Computed values

Compound & Symmetry & System & Functional & Remark & Result & observed \\
\hline
InZn$_{2}$Nb & P4/mmm & in the unit cell of NbZn$_{2}$Al & DFT-PBEsol & - & Debye characteristic temperature from elastic data 446.1 K & - \\
Nb$_{5}$Ge & P-62m & - & HISS & - & calculated band gap E$_{g}$ 0.00 eV & - \\
Sc5Ni & C2/m & at 8 GPa & DFT (LDA) & - & volume per atom 17.8 A^3/atom & - \\
NbHf$_{3}$CN$_{2}$ & Imm2 & +1% uniaxial deformation along [001] & DFT-PBEsol & - & calculated band gap E$_{g}$ 0.00 eV & - \\
Au$_{3}$Co$_{3}$Mn$_{2}$ & Pmmm & - & SOGGA11 & - & volume per atom 14.4 A^3/atom & - \\
GaZnPt$_{2}$Ca & P4/nmm & - & DFT-HSE06 & - & lowest zone-center optical phonon frequency (negative if imaginary) 48.30 1/cm & - \\
Co$_{8}$WMoTa$_{2}$ & P-4m2 & - & DFT-PBEsol & doubtful: two programs disagree under PBEsol & optical reflectivity at a wavelength of 589 nm 54.70 %; extinction coefficient at 589 nm 3.153; extinction coefficient at 193 nm 2.276 & - \\
Sn$_{2}$MoHfS$_{8}$ & C2/m & - & PET-OMAD-S (machine-learned potential) & - & lowest zone-center optical phonon frequency (negative if imaginary) 17.58 1/cm & - \\
BaCaAl$_4$O$_8$ & Pm, #6 & biaxial ε$_∥$ = -2.25%, (100) plane & HSE06+BSE & - & lowest direct exciton binding energy 0.826 eV; energy of the first bright exciton 5.483 eV; optical reflectivity at a wavelength of 589 nm 9.491 %; refractive index at 589 nm 1.891 & - \\
Co5Cu2Al7 & P4/mmm & - & DFT-PBEsol & - & formation energy from the elements -0.52 eV per atom & - \\
HfNi4Au & F-43m & - & DFT-HSE06 & - & calculated band gap E$_{g}$ 0.00 eV & - \\
InTa$_{7}$ & Cmmm & - & DFT-HSE06 & doubtful: it includes the strain energy of another functional's geometry & formation energy from the elements -0.03 eV per atom & - \\
TiFe$_{4}$Si$_{3}$ & P4/mmm & +2% biaxial strain parallel to (001) & DFT-r2SCAN & - & strain energy per atom 14.13 meV atom⁻¹; average in-plane normal stress (+ tensile, − compressive) 10.49 GPa & - \\
CdSr$_{2}$O$_{3}$ & I4/mmm & - & SevenNet-l3i5 (machine-learned potential) & - & G$_{Hill}$ 50.20 GPa; polycrystalline Young's modulus (Hill) 125.8 GPa; elastic constant C$_{11}$ 143.7 GPa; elastic constant C$_{12}$ 53.42 GPa; elastic constant C$_{13}$ 51.34 GPa; elastic constant C$_{33}$ 167.6 GPa & - \\
IrCa$_{2}$O$_{4}$ & I4/mmm & - & DFT-r2SCAN & - & volume per atom 12.9 A^3/atom & IrCa2O4 (P-62m): volume = 11.70 Å³/atom (diffraction) \\
AlFeRu$_{2}$ & Fm-3m & - & DFT (LDA) & not the ground state & Voigt-Reuss-Hill Poisson ratio ν$_{VRH}$ 0.284; longitudinal acoustic velocity (polycrystalline average) 6.714 km s⁻¹; transverse sound velocity v$_{t}$ of the polycrystalline aggregate 3.689 km s⁻¹; Debye characteristic temperature from elastic data 527.7 K & - \\